DFT results

ZnCN2 (I-42d) | r2SCANh | magnetic moment: 0.00 μ_B/atom
Pb3TiZr4 (Cmcm, No. 63) | PBE | maximum atomic magnetic moment μ_max: 0.22 μB | saturation magnetization: 0.02 T | abs(P(E_F)): 15 % | energy by which FM order is favored over the best competing order: 0.3 meV per magnetic atom
CsI (Fm-3m) | r²SCAN | ρ: 3.65 g/cm3 | E_hull (compound itself excluded from the hull): -262 meV per atom | E_coh: 2.74 eV per atom; vs measured: CsI (Pm-3m): density 4.53 g/cm³ (undoped); CsI (bcc, Pm-3m): cohesive energy 2.67 eV per atom
FeCoLiF6 (P321, No. 150) | r2SCAN+U | calculated lowest direct bandgap: 2.32 eV
LiCu2F4 (C2/m) | r²SCAN | atomic volume: 11.2 Å³/atom
WLaO3 (R-3c, No. 167) | r2SCAN linear response, Monte Carlo | Néel temperature from linear-response theory: 814 K
CoGeO3 (Cmmm, No. 65) | r2SCAN+U | atomic volume: 9.8 Å³/atom; vs measured: CoGeO3 (C2/c): volume 11.11 Å³/atom (diffraction)
AgIrS2O8 (C2/m, No. 12) | GW (G0W0@r2SCAN) | calculated energy gap: 4.28 eV
CsK4Cl5 (P4/nmm) | r2SCAN+rVV10 | atomic volume: 32.8 Å³/atom
KRhP2O8 (C2/m, No. 12) | r2SCAN linear response, Monte Carlo | Néel temperature from linear-response theory: 30 K
KBS2 (I-42d) | HSEsol | formation enthalpy: -0.78 eV per atom
PbMgC2O6 (R-3, No. 148) | r2SCAN+rVV10 | G-modulus: 39 GPa | elastic modulus: 104 GPa
Hg2GeSe4 (I-4, No. 82) | HSEsol | atomic volume: 26.0 Å³/atom; vs measured: volume 25.87 Å³/atom (150 K, diffraction)
Mn6As2Se3 (R3m, No. 160) | r2SCAN+rVV10 | magnetic moment: 0.00 μ_B/atom
β-ZrBaF6 | PBE | ρ: 4.57 g/cm3 | E_hull (compound itself excluded from the hull): 13 meV per atom | E_coh: 5.72 eV per atom
monoclinic Eu2O3 | r²SCAN | atomic volume: 14.6 Å³/atom; vs measured: Eu2O3 (Ia-3): volume 16.05 Å³/atom (diffraction)
B4SeS3 (R-3m, No. 166) | DD-r2SCANH with spin-orbit coupling | DD-r2SCANH minimum direct gap minus fundamental gap: 0.10 eV
Bi4BrCl3 (Cm, No. 8) | HSE06 | calculated lowest direct bandgap: 1.18 eV
ScNdRb2Se4 (R-3m, No. 166) | r2SCAN+rVV10 | ρ: 4.68 g/cm3
KCoF4 (Cmc21) | r²SCAN | formation enthalpy: -2.52 eV per atom
BeNiMn2 (P4mm, No. 99) | r2SCAN+rVV10 | maximum atomic magnetic moment μ_max: 3.60 μB | saturation magnetization: 0.00 T | abs(P(E_F)): 0.0 %
CuMn3Li2P3 (P4/nmm, No. 129) | r²SCAN | calculated lowest direct bandgap: 0.95 eV
cubic CaRbF3 | PBE | atomic volume: 18.4 Å³/atom; vs measured: volume 17.56 Å³/atom (diffraction)
FeLiCs2O4 (I-4, No. 82) | r2SCAN+rVV10 (remark: the magnetic order is undecided) | maximum atomic magnetic moment μ_max: 2.08 μB | saturation magnetization: 0.25 T | energy by which FM order is favored over the best competing order: 0.0 meV per magnetic atom